MgZn4Se3Te2 in R3m | PW91 | ΔH_f -0.66 eV per atom
cuprite (Cu2O), under uniaxial strain of +1.5% in the [001] direction | HSEsol | computed band-gap energy 1.88 eV [experiment: unstrained Cu2O (cuprite, Pn-3m): band gap 2.17 eV (single crystal, 1.2 K, optical absorption)]
Mg2CdZnO4 in P4/mmm | GGA-PBE | volume per atom 11.1 Å³/atom
Ba2ZrTiO6 in P4mm | GGA-PBE | unit-cell parameter a 4.152 Å | cell length c 8.244 Å | mass density 5.957 g cm⁻³ | nearest-neighbor distance averaged over all atoms 2.196 Å | shortest Zr–X distance (X in the first shell) 2.076 Å | largest Zr–ligand distance in the first coordination shell 2.201 Å